DFT results

SrAl2O4 (C2), -1.5% biaxial strain in the (010) plane / PET-OMat-S (machine-learned potential) / atomic volume 14.0 A^3/atom; vs measured: unstrained SrAl2O4 (P21): volume 13.71 Å³/atom (diffraction)